DFT results

Calculations on perovskite TiYO3 in Pnma with vdW-DF2 yield a computed Eg of 0.0 eV. Experiment gives TiYO3 (Pnma) a band gap of 1.0 eV (perovskite, Mott insulator).

With optB86b-vdW, we obtain for delafossite copper indium oxide in R-3m an atomic volume of 14 Å³ per atom. In experiments on CuInO2 (R-3m), the volume is 13.60 Å³/atom (diffraction).

Calculations on Heusler SnVNi2 with vdW-DF2 yield a unit-cell parameter a of 6.211 Å. In experiments on it, a = 6.035 Å (diffraction).

Calculations on NbFeSb in F-43m with HSE06+D3 yield a spin magnetic moment of Nb of 0.00 μ_B and a spin magnetic moment of Fe of 0.00 μ_B.